Calculated properties

| crystal | space group | system | theory | remark | result | experiment |
|---|---|---|---|---|---|---|
| C1 Mo1 N1 Nb1 | P3m1 | ordered P3m1 structure with 62% unlike-atom pairs | PBEsol | - | DOS within ~0.4 eV of EF 0.367 states/eV per atom | - |
| ordered MoS₀.₇₅SeTe₀.₂₅ | P3m1 | - | rev-vdW-DF2 | - | V/N 20.0 Å^3/atom | - |
| tetragonal SRO | I4/mcm | - | AM05 | - | net spin moment 0.31 μ_B/atom | SrRuO3 (orthorhombic perovskite, Pnma): saturation moment per atom = 0.32 μB (single crystal, magnetization) |
| Al6PAs2Sb3 | P3m1 | +2.25% biaxial strain in the (0001) plane | LDA | - | V/N 25.7 Å^3/atom | - |
| ordered CuMnP₀.₂₅As₀.₇₅ | Amm2 | - | AM05 | not the ground state | net spin moment 0.91 μ_B/atom | - |
| HfSi | Cmmm | - | PBE | - | V/N 17.7 Å^3/atom | HfSi (Pnma): volume = 16.97 Å³/atom (diffraction) |
| ordered Hf₀.₂Ti₀.₈S₀.₆Se₁.₄ | P3m1 | - | LDA | - | V/N 19.7 Å^3/atom | - |
| As1 Sb3 Se3 | R3m | +2.4% uniaxial strain parallel to [11̄00] | r²SCAN+rVV10 | doubtful | effective mass of electrons 2.15 m_0 | - |
| cubic perovskite AgMgF₃ | - | - | r2SCAN | - | V/N 11.9 Å^3/atom | - |
| ordered Ga₀.₅In₀.₅As₀.₅Sb₀.₅ | R3m | +3% uniaxial strain parallel to [0001] | SevenNet-0 (machine-learned potential) | without LO-TO splitting | highest Γ-point phonon frequency 189 cm^-1 | - |
| CdCl₂ (cadmium chloride) | - | two-dimensional crystal, both in-plane lattice constants changed by +1.6% | LDA | - | ionization energy 8.05 eV | - |
| ordered Hf₀.₅Ti₀.₅SeTe | - | two-dimensional crystal | r2SCAN | doubtful | DOS within ~0.2 eV of EF 0.216 states/eV per atom | - |
| Ge1 Hf1 Mg2 O6 | R3 | under 4 GPa pressure | PBEsol | - | V/N 10.3 Å^3/atom | - |
| Zn4GeSi3N8 | P-4 | +1.6% biaxial strain in the (110) plane, other dimensions held | r2SCAN | - | strain energy 8.090 meV atom⁻¹; ⟨σ∥⟩ (tension positive) 7.683 GPa | - |
| S (sulfur) | P3₂21 | - | PBE | doubtful | V/N 34.0 Å^3/atom | S (Fddd): volume = 25.76 Å³/atom (298 K, diffraction) |
| Ge2 Nb1 Si6 Ti2 Zr1 | C222 | +1.6% biaxial strain parallel to (010) | PBEsol | - | V/N 15.4 Å^3/atom | - |
| ordered W₀.₇₅Mo₀.₂₅SeTe | P3m1 | -3% biaxial strain parallel to (0001) | rev-vdW-DF2 | - | V/N 22.0 Å^3/atom | - |
| HfNCl | R-3m | - | optB88-vdW | - | V/N 16.9 Å^3/atom | - |
| B13P2 | R-3m | at 8 GPa | PBEsol | - | V/N 8.5 Å^3/atom | - |
| Nb₅Si₃ (pentaniobium trisilicide) | I4/mcm | +3% biaxial strain parallel to (001) | optB88-vdW | - | DOS within ~0.4 eV of EF 0.466 states/eV per atom | - |
| ordered Cd₀.₅Zn₀.₅O | R3m | -1.5% biaxial strain parallel to (101̄0) | PBE | - | V/N 14.3 Å^3/atom | - |
| CaF₂ (calcium fluoride) | P4/mmm | - | PET-MAD-S 1.6+D3(BJ) (machine-learned potential) | - | energy relative to the fluorite phase 250.1 meV atom⁻¹ | - |
| LaLuAl₂O₆ (lanthanum lutetium aluminum oxide) | P3̄m1 | - | MACE-MPA-0 (machine-learned potential) | without LO-TO splitting | highest Γ-point phonon frequency 831 cm^-1 | - |
| GeBi2S4 | R-3m | - | LDA | - | DOS within ~0.2 eV of EF 0.455 states/eV per atom | - |
| intermetallic Co₇Ni | Pmm2 | - | WC | - | DOS within ~0.2 eV of EF 0.846 states/eV per atom; electron spin polarization in an energy window around EF -61.18 %; maximum local spin moment 1.666 μ_B | - |
| HfCoPtSi₂ (hafnium cobalt platinum silicide) | I4̄m2 | - | PBEsol | - | D(EF) 0.536 states/eV per atom | - |
| hexagonal gallium phosphide | - | +1.5% biaxial strain parallel to (0001) | r²SCAN+D3(BJ)-ATM | - | directionally averaged hole effective mass (harmonic mean) 0.290 m_0; strain energy 5.940 meV atom⁻¹; ⟨σ∥⟩ (tension positive) 3.083 GPa | unstrained GaP (F-43m): hole mass = 0.6 m_e (weighted average) |
| LiNbSe₃ (lithium niobium selenide) | R3̄c | under 2 GPa pressure | vdW-DF-cx | - | V/N 21.7 Å^3/atom | - |
| rutile tin dioxide | P4₂/mnm | under uniaxial strain of +2% in the [001] direction, other dimensions fixed | rigid-ion Morse (force field) | - | strain energy 6.069 meV atom⁻¹; uniaxial stress σ (positive in tension) 7.967 GPa | - |
| ordered AlTe₀.₂₅Se₀.₃₇₅S₀.₃₇₅ | Cm | -0.75% biaxial strain parallel to (100) | rev-vdW-DF2 | - | V/N 25.2 Å^3/atom | - |
| LiZnNbO₄ (lithium zinc niobate) | P4₁22 | -0.5% biaxial strain parallel to (100) | PBEsol | - | strain energy 0.466 meV atom⁻¹; ⟨σ∥⟩ (tension positive) -1.091 GPa | - |
| Bi4 Sb2 Te9 | - | two-dimensional crystal, both in-plane lattice constants changed by -0.5% | PET-OMat-S+D3(BJ) (machine-learned potential) | - | strain energy 0.329 meV atom⁻¹; average in-plane stress (tensile positive) -0.322 N/m | - |